## BaCa3Al2Nb2O12 (space group I4mm)
r2SCAN meta-GGA results
atomic volume: 11.9 Å³ per atom

## 1T-SSeTi (space group #156)
rev-vdW-DF2 results
incompressibility: 38 GPa

## YCoWO6 (space group P-31c)
r2SCAN meta-GGA results
highest spin moment of any atom: 0.000 μ_B

## cubic zirconium oxysulfide (space group #198)
PET-OMAD-S (machine-learned potential) results
polycrystalline P-wave velocity: 6.368 km s⁻¹
polycrystalline shear wave velocity: 3.196 km s⁻¹
elastic Debye temperature θD: 430.7 K

## Na2S (space group P63/mmc), at 4 GPa
CHGNet 0.3.0 (machine-learned potential) results
atomic volume: 18.5 Å³ per atom
experiment: Na2S (Fm-3m) at ambient pressure: volume = 23.39 Å³/atom (diffraction)

## NiAs-type CrSe (space group P63/mmc)
DFT (PBEsol) results
remark: not the ground state
magnetic moment per atom: 1.89 μB/atom

## ilmenite-type MnO3Sn, under 7.5 GPa
r2SCAN+rVV10 results
highest spin moment of any atom: 4.491 μ_B

## monoclinic Co3Fe (space group #12)
DFT (PBE) results
magnetic moment per atom: 1.86 μB/atom